Calculated properties

orthorhombic TiNiSi in Pnma, +2.4% shear strain between [010] and [001]; AM05; DOS within ~0.4 eV of EF: 0.541 states/eV per atom
Li3BiSe4 in I-42m; DFT-r2SCAN; photon energy at which the absorption coefficient reaches 10 μm⁻¹: 1.228 eV; reflectivity at 589 nm: 25.48 %; index of refraction at 589 nm: 2.353; extinction coefficient at 589 nm: 1.178; index of refraction at 193 nm: 1.963; extinction coefficient at 193 nm: 0.761
In4NPAs2 in P-4m2; SCAN; reflectivity at 589 nm: 28.70 %; index of refraction at 589 nm: 3.123; extinction coefficient at 589 nm: 0.721; index of refraction at 193 nm: 1.603; extinction coefficient at 193 nm: 2.386
hexagonal gadolinium oxide in P-3m1, +1% biaxial strain in the (10-10) plane; DFT-PBEsol; volume: 14.0 Å^3/atom [measured: unstrained Gd2O3 (Ia-3): volume = 15.70 Å³/atom (diffraction)]
α-cristobalite silica in P41212; Tersoff (force field); volume: 15.3 Å^3/atom [measured: volume = 14.40 Å³/atom (338 K, diffraction)]
Ga6TeSe2S3 in P3m1, +1.5% uniaxial strain along [1-100]; HSE06+D3; calculated E_gap: 0.76 eV
Rh4Ru in R-3m; DFT-PBEsol; DOS within ~0.2 eV of EF: 1.165 states/eV per atom
Ir4SiGe in Pmn21, +1.8% shear strain between [100] and [001]; HISS; calculated E_gap: 0.00 eV
Mo2IrCo5 in Amm2; SCAN; net spin moment: 0.49 μB per atom
Sr2ZrTaO6 in Fm-3m, -1% uniaxial strain along [110]; DFT-PBEsol; calculated E_gap: 0.00 eV
CdHg2S2Se in R3m; CAM-B3LYP; calculated smallest direct gap: 3.064 eV
anorpiment (As2S3) in P-1, at 0.5 GPa; HSE06+D3(BJ); electron band mass: 0.70 m_e
Ba2Ca2AsBiS in I4mm, on the lattice of Ba2Ca2SbBiS; DFT (LDA); calculated E_gap: 0.50 eV
Ba2ScO4 in I4/mmm; SevenNet-l3i5 (machine-learned potential); single-crystal elastic constant C44: 34.97 GPa; isotropic Poisson ratio (VRH): 0.299; isotropic aggregate VP: 5.141 km/s; polycrystalline transverse sound velocity: 2.754 km/s; elastic Debye temperature θD: 354.6 K
L12 FePd3 in Pm-3m, at 7.5 GPa; DFT-HSE06; DOS within ~0.2 eV of EF: 0.315 states/eV per atom; spin polarization P close to the Fermi level: -51.23 %; highest spin magnetic moment among all atomic sites: 3.818 μ_B [measured: FePd3 (ordered AuCu3 type, Pm-3m) at ambient pressure: ordered moment = 2.73 μB (for Fe)]
Rb2MoOCl5 in I4mm; DFT-PBEsol; calculated E_gap: 0.51 eV
Ba2IrAuIn4 in Amm2; DFT-r2SCAN (remark: doubtful); c-axis lattice parameter: 11.98 Å
Nb2MoCrN4 in P-6m2; DFT-PBEsol; single-crystal elastic constant C33: 797.1 GPa; single-crystal elastic constant C44: 227.0 GPa; isotropic Poisson ratio (VRH): 0.235; isotropic aggregate VP: 8.807 km/s; polycrystalline transverse sound velocity: 5.180 km/s; elastic Debye temperature θD: 801.1 K
C6H6O7 in P212121, at 2 GPa; r²SCAN+rVV10; calculated smallest direct gap: 4.831 eV
MgAg2SiSe4 in I-42m; DFT-r2SCAN; single-crystal elastic constant C33: 70.34 GPa; single-crystal elastic constant C44: 18.39 GPa; isotropic Poisson ratio (VRH): 0.373; isotropic aggregate VP: 3.931 km/s; polycrystalline transverse sound velocity: 1.770 km/s; elastic Debye temperature θD: 202.9 K
wurtzite copper hydride, +2.4% biaxial strain in the (0001) plane, other dimensions held; DFT-PBEsol; electron band mass: 0.17 m_e
CoGaAl2 in Cmcm; DFT-r2SCAN; cell parameter a: 3.028 Å; lattice parameter b: 9.174 Å; c-axis lattice parameter: 7.949 Å; density ρ: 5.493 g cm⁻³; average nearest-neighbor distance ⟨dNN⟩: 2.437 Å
CrRh2Sn in I4/mmm; MS0 (remark: doubtful: it includes the strain energy of another functional's geometry); ΔHf: -0.47 eV/atom
Ba2PbScTi2O9 in P-3m1; DFT (LDA); ΔHf: -3.12 eV/atom